Computed values

ordered Ge$_{0.75}$Si$_{0.25}$ in P3m1, no. 156; r2SCAN+SOC (remark: doubtful: the gap is so narrow that the bands may be crossed or inverted); computed E$_g$ (direct): 0.126 eV
Nb$_3$HfSe$_8$ in P$\bar{4}$m2, no. 115, under 1 GPa pressure; PET-MAD-S 1.6 (machine-learned potential); atomic volume: 22.2 Å³/atom
YbGePCl in R3m, no. 160; rev-vdW-DF2; lattice constant a: 3.812 Å; lattice parameter c: 22.76 Å; ρ: 5.429 g/cm3; mean NN distance: 2.608 Å
NbHf$_3$Se$_8$ in C2/m, no. 12; vdW-DF-cx; computed bandgap energy: 0.00 eV
KCuO in I4/mmm; PBEsol+U; CBM effective mass: 0.61 m₀
MnP-type PdGe in Pnma, no. 62, ε_[001] = -2.25%, uniaxial; PBE+SOC; computed bandgap energy: 0.00 eV
cubic CaTiO3 in Pm-3m; DFT-PBEsol; atomic volume: 11.3 Å³/atom; vs experiment: CaTiO3 (Pnma): volume = 11.17 Å³/atom (298 K, diffraction)
BaMnSbBi in I4/mmm, no. 139; DFT-PBE; lowest optical phonon frequency at Γ (imaginary shown as negative): 14.80 cm^-1
W$_3$VCN$_3$ in P3m1, no. 156; PET-MAD-S 1.6 (machine-learned potential) (remark: without LO-TO splitting); maximum zone-center phonon frequency (no LO-TO splitting): 656 cm^-1
TiSrO$_3$ in R3m, no. 160; DFT (LDA) (remark: doubtful); atomic volume: 11.5 Å³/atom; vs experiment: TiSrO3 (Pm-3m): volume = 11.85 Å³/atom (diffraction)
CaSr$_2$F$_6$ in Immm, no. 71, +3.6% (001) biaxial strain; DFT-PBEsol; computed bandgap energy: 6.66 eV
ordered Sn$_{0.5}$Ge$_{0.5}$ in Imm2, no. 44, +1% (001) biaxial strain; GFN1-xTB (tight binding); atomic volume: 28.4 Å³/atom
ordered VGe$_{0.5}$Sn$_{0.5}$ in P3m1, no. 156; DFT-PBE; formation enthalpy: 0.39 eV/atom
TiTaAl4 in Amm2, +1% biaxial strain in the (010) plane; DFT-PBE; atomic volume: 16.3 Å³/atom
B$_3$N$_2$P in Cm, no. 8, [010] axis strained by +2.4%, remaining dimensions unchanged; DFT (LDA); hole effective mass m$_h$* harmonically averaged over directions: 0.538 m₀
AgScCl$_4$ in P2/m, no. 10; PET-OMat-S+D3(BJ) (machine-learned potential); formation enthalpy: -1.78 eV/atom